Computed values

compound  symmetry  case  measured  functional  remark  result
GeHf2N4  P21/m  -  -  DFT (PBEsol)  doubtful  hole effective mass mh* harmonically averaged over directions 1.284 m_0
ordered PdGe₀.₅Si₀.₅(100) surface  #31  3.5 Å film  -  DFT (PBEsol)  -  average nearest-neighbor distance ⟨dNN⟩ 2.328 angstrom; film thickness (nucleus to nucleus) 2.412 angstrom; shortest interatomic distance 2.269 angstrom
natisite-type lithium titanosilicate  -  -  -  rigid-ion Morse (force field)  doubtful: it relaxed to a cell whose proportions differ from the given one's by over 8%  V/N 9.7 Å3/atom
MgCdZnO₃  #11  -  -  BLYP  -  CBM effective mass 0.21 m_0
B2 muriate of potash  -  -  KCl (Fm-3m): volume = 31.15 Å³/atom (diffraction)  DFT (PBEsol)  -  V/N 25.9 Å3/atom
Hf2ZrC3  P-3m1  P substituting for C (next to 3 Hf and 3 Zr), 1 in 12  -  r2SCAN meta-GGA  -  unit-cell parameter a 3.332 angstrom; lattice constant c 8.167 angstrom; ⟨dNN⟩ (dopant site, 6-fold coordination) 2.466 angstrom; relative variation of the volume per atom 3.412 %
Ti₃CN₂  #164  -  -  DFT-LDA  -  density of electronic states g(E) within roughly 0.4 eV on either side of the Fermi level 0.354 states/eV per atom
ordered GaTe₀.₅Se₀.₅  #160  sheet, 1 layer  -  HSE06@PBE  doubtful  electron affinity χ 3.51 eV
HfZrTi₂O₈  #21  -  -  DFT (PBE)  -  density 5.238 g/cc; average nearest-neighbor distance ⟨dNN⟩ 1.998 angstrom; unit-cell parameter a 5.537 angstrom; b lattice parameter 10.20 angstrom; lattice constant c 5.537 angstrom; average bond length from Hf to its 6 closest atoms 2.073 angstrom
zirconium trialuminide  #12  W_Zr, 1 in 8  -  r2SCAN meta-GGA  -  substitution energy 2.16 eV
omeiite (OsAs2)  Pnnm  Sb substituting for As, 1 in 16  -  PET-OMat-S+D3(BJ) (machine-learned potential)  -  substitution energy 0.50 eV
Al₄P₂AsSb  #8  -  -  DFT (PBE)  -  shortest interatomic distance 2.388 angstrom
GeHfO₄  #186  -  -  r2SCAN meta-GGA  -  computed maximum gap around the Fermi energy 5.191 eV; computed occupied-unoccupied gap 5.191 eV
ordered WS₁.₅Se₀.₅  #12  Bi_W (next to 4 S and 2 Se), 1 in 8  -  PBE+D3(BJ)  -  unit-cell parameter a 25.10 angstrom; b lattice parameter 3.269 angstrom; lattice constant c 5.697 angstrom; ⟨dNN⟩ (dopant site, 6-fold coordination) 2.673 angstrom; relative variation of the volume per atom 5.133 %
Ag₂CuAl₂  #12  -  -  EAM (force field)  -  bulk modulus B 123 GPa
Ag2SnTe3  Imm2  (100) surface, 9.1 Å film  -  DFT (PBEsol)  -  γ_surf 0.28 J m-2
ZrV₂CN₂(112̄0) surface  #156  7.6 Å film  -  r2SCAN meta-GGA  -  computed VBM–CBM gap 0.00 eV
α-GeTe  R3m  -  optical gap = 0.8 eV (crystalline, approximate absorption edge, probably Burstein-shifted above the true gap)  DFT (PBE)  doubtful: the k-points may have missed a band edge, or a crossing of bands  computed VBM–CBM gap 0.71 eV
MoSSe  #164  sheet, 1 layer  -  SCAN  doubtful  ionization energy 5.45 eV
defect chalcopyrite CdGa2S4  I-4  -  electronic permittivity = 6.2 (along c, 300 K), refractive index = 2.3 (in the basal plane)  DFT (PBEsol)  -  average ε∞ 6.099; long-wavelength index of refraction (isotropic average) 2.470; birefringence n∥ − n⊥ relative to the optic axis -0.001
La₃In  -  (111) film, about 9 Å thick  -  DFT (PBE)  -  work function φ 3.06 eV
Sr₂HfZrO₆  #123  -  -  PET-OMat-S (machine-learned potential)  -  bulk modulus B 157 GPa
Al2SeS  R3m  sheet, 2 layers  -  DFT-LDA  doubtful  ionization energy 5.73 eV
AlCu(112̄0) surface  #187  9.8 Å film  -  revPBE  doubtful: it includes the strain energy of another functional's geometry  γ_surf 1.02 J m-2